Computed values

[HSE06] Mn₅Mg₄Te₃O₁₈ (P1̄): formation energy = -1.89 eV/atom
[r²SCAN] Y₃Ni₄Ge₄ (yttrium nickel germanide) (Immm): formation energy = -0.77 eV/atom
[r2SCAN+U] PbNi₈Co₃P₈O₃₂ (P1): formation energy = -1.99 eV/atom
[r²SCAN] intermetallic Zr₄Cu₃ (I4/mmm): formation energy = -0.12 eV/atom
[r²SCAN] LaUO₄ (lanthanum uranium oxide) (I4₁/amd): formation energy = -3.68 eV/atom
[r2SCAN+rVV10] Mo32TeS63 (P3m1): formation energy = -0.98 eV/atom
[r2SCAN+U] Gd₃MoO₇ (gadolinium molybdenum oxide) (P2₁2₁2₁): formation energy = -3.31 eV/atom
[r2SCAN+rVV10] Sb₂SiTe₄ (R3̄m): formation energy = -0.02 eV/atom
[HSE06+D3] Rb3K3Zn4Sn3Se13 (R3m): formation energy = -0.91 eV/atom
[LDA] ZrNb3C (Pnma): formation energy = -0.14 eV/atom
[r²SCAN] low-temperature argyrodite Cu₈GeS₆: formation energy = -0.25 eV/atom [experiment: formation enthalpy -433.2 kJ/mol (EMF with Cu4RbCl3I2 solid electrolyte)]
[r2SCAN+rVV10] LiBi (P4/mmm): formation energy = -0.41 eV/atom
[r²SCAN] Zr₄Ga₃Ge (zirconium gallium germanide) (Imm2): formation energy = -0.79 eV/atom
[r²SCAN] Sr₅Cu₂O₈ (strontium copper oxide) (I4/mmm): formation energy = -2.27 eV/atom
[r²SCAN] intermetallic LaCu₈Al₄ (I4/mmm): formation energy = -0.25 eV/atom
[r2SCAN+rVV10] Mg4Al (Immm): formation energy = 0.03 eV/atom
[LDA] Zr₂AsTe₂ (R3̄m): formation energy = -1.06 eV/atom
[r2SCAN+rVV10] AgZn₃GaSe₅ (silver zinc gallium selenide) (P1): formation energy = -0.69 eV/atom
[r²SCAN] intermetallic Nb₅Ga₁₃ (Cmmm): formation energy = -0.36 eV/atom
[r²SCAN] CaRu₂B₂ (calcium ruthenium boride) (I4/mmm): formation energy = -0.42 eV/atom
[PBEsol] Zr₄CN (Imma): formation energy = -1.02 eV/atom
[r²SCAN] La₃Pd₄Ge₄ (lanthanum palladium germanide) (Immm): formation energy = -0.97 eV/atom
[r2SCAN+rVV10] Er4Sb3 (I-43d): formation energy = -1.14 eV/atom
[PBEsol] Y₂V₂O₇ (yttrium vanadium oxide) (I4̄m2): formation energy = -3.02 eV/atom
[r²SCAN] Ca₁₂ThTi₁₁B₂₄O₇₂ (P1̄): formation energy = -3.06 eV/atom
[r²SCAN] LaIrO₄ (lanthanum iridium oxide) (P2₁/c): formation energy = -2.01 eV/atom
[r²SCAN] Fe2Cu2Ga (R-3m): formation energy = 0.01 eV/atom
[r²SCAN] TbCuSi₂ (terbium copper silicide) (Cmcm): formation energy = -0.65 eV/atom
[r²SCAN] Ba₃MgTa₂O₉ (barium magnesium tantalum oxide) (P6₃/mmc): formation energy = -3.28 eV/atom
[r2SCAN+rVV10] K2CuSb (Cmcm): formation energy = -0.39 eV/atom
[r2SCAN+rVV10] PdPt₂Sb₂ (palladium platinum antimonide) (R3̄m): formation energy = -0.41 eV/atom
[r2SCAN+rVV10] AgTb₃₂Po₃₁ (Pm3̄m): formation energy = -1.15 eV/atom